Simulation summary

GeS (R3m, rhombohedral) (-1% uniaxial strain along [0001]) was studied in MACE-MPA-0 (machine-learned potential), where its ΔE vs. the undeformed cell equals 0.141 meV per atom and its uniaxial normal stress (compression negative) equals -0.264 GPa.

Within GLLB-SC, hexagonal Y₂O₃ (P3̄m1, trigonal) (at 5 GPa) is found to have a hole effective mass m_h* harmonically averaged over directions of 1.139 m0.

CoVSi₄ (R3̄m, rhombohedral) was studied in PBEsol, where its ρ equals 4.504 g/cm^3, its mean nearest-neighbor separation equals 2.313 Å, its length of lattice vector a equals 3.590 Å, its lattice parameter c equals 22.02 Å and its mean bond length between the V site and its 8 nearest neighbours equals 2.553 Å.

A nanosheet of ZrSSe was studied in PW91, where its lowest zone-centre optic mode frequency (negative when imaginary) equals 104.0 cm⁻¹.

wurtzite ZnSe (P63mc) (-0.5% uniaxial strain along [0001]) was studied in PET-OMAD-S (machine-learned potential), where its ΔE vs. the undeformed cell equals 0.172 meV per atom and its uniaxial normal stress (compression negative) equals -0.508 GPa.

Within MACE-MPA-0 (machine-learned potential), SnGeSi₂O₈ (Pmmm, orthorhombic) is found to have a cell volume per atom of 10 A^3/atom.

Ga₃PAs₂ (P6₃mc, hexagonal) was studied in PET-MAD-S 1.6+D3(BJ) (machine-learned potential), where its E_f equals -0.4 eV atom⁻¹.

Cu₃CdO₄ (Pm, monoclinic) (+1.2% biaxial strain in the (001) plane) was studied in PBEsol, where its longest O–X distance (X = first-shell neighbor) equals 2.180 Å and its out-of-plane strain ε_⊥ for the (001) orientation equals -1.786 %.

A nanosheet of SnSe₂ (-1.2% biaxial strain in its plane) was studied in PBE, where its ΔE vs. the undeformed cell equals 3.029 meV per atom and its avg. in-plane σ_2D (tension > 0) equals -0.944 N/m.

alpha-CsCl (Pm-3m) (-0.75% biaxial strain in the (001) plane) was studied in HSE06, where its calculated energy gap equals 6.7 eV. In experiments on unstrained CsCl (Pm-3m), the band gap is 8.3 eV.

Ga₂In₂As₃Sb (R3m, rhombohedral) (-0.75% uniaxial strain along [0001]) was studied in PBEsol, where its length of lattice vector a equals 4.234 Å, its lattice parameter c equals 41.43 Å, its ρ equals 5.542 g/cm^3, its mean nearest-neighbor separation equals 2.537 Å, its minimum distance from As to its nearest neighbors equals 2.452 Å and its longest As–X distance (X = first-shell neighbor) equals 2.606 Å.

Within rev-vdW-DF2, shandite Sn₂Ni₃S₂ (-0.5% biaxial strain in the (10-10) plane) is found to have a density of states N(E) averaged over approximately E_F ± 0.2 eV of 0.490 states/eV per atom.

AlGa₂InSb₄ (Pmm2, orthorhombic) was studied in PBEsol, where its longest Sb–X distance (X = first-shell neighbor) equals 2.791 Å.

Within PBE, Bi₂CoHf₆ (P6̄2m, hexagonal) (-1.5% biaxial strain in the (0001) plane) is found to have a cell volume per atom of 21 A^3/atom.

beta-SnSe (Cmcm, orthorhombic) was studied in PBE0 (remark: doubtful: the k-points may have missed a band edge, or a crossing of bands), where its calculated energy gap equals 1.2 eV. As measured, SnSe (Pnma) has a band gap of 0.9 eV (indirect).

Al₂WTi (Cmmm, orthorhombic) was studied in EAM (force field) (remark: without LO-TO splitting), where its ω_max(Γ) equals 296 cm⁻¹.

Within LDA, rock-salt HfC (Fm-3m) (+1.12% shear strain between [001] and [110]) is found to have a density of states N(E) averaged over approximately E_F ± 0.2 eV of 0.144 states/eV per atom, a ΔE vs. the undeformed cell of 0.812 meV per atom and a shear component of the stress tensor of 1.986 GPa.

Ga₇Mo (Fm3̄m, cubic) was studied in PBEsol (remark: doubtful), where its ρ equals 7.562 g/cm^3.

GaIn₅As₆ (P4̄m2, tetragonal) (at 0.5 GPa) was studied in MACE-MPA-0 (machine-learned potential) (remark: without LO-TO splitting), where its ω_max(Γ) equals 228 cm⁻¹.

Within SevenNet-l3i5 (machine-learned potential), CaBe2Ge2-type Pt₂SrAs₂ is found to have a cell volume per atom of 21 A^3/atom.

Ga₈NiSc₂ (P4/mmm, tetragonal) was studied in PBE, where its magnetization M equals 0.0 μB per atom.

Within GLLB-SC, ZnF₂ (P6₂22, hexagonal) is found to have an electron effective mass of 0.68 m0.

Pb₂OsLiO₆ (Fm3̄m, cubic) was studied in PBE (remark: without LO-TO splitting), where its ω_max(Γ) equals 758 cm⁻¹.

Within PBEsol, MnSr₂O₃Cl (P4/nmm, tetragonal) (spins alternating (100) planes) is found to have a largest atomic spin magnetic moment of 3.486 μ_B and an energy referenced to the solution from a ferromagnetic initial guess of 12.86 meV per Mn atom.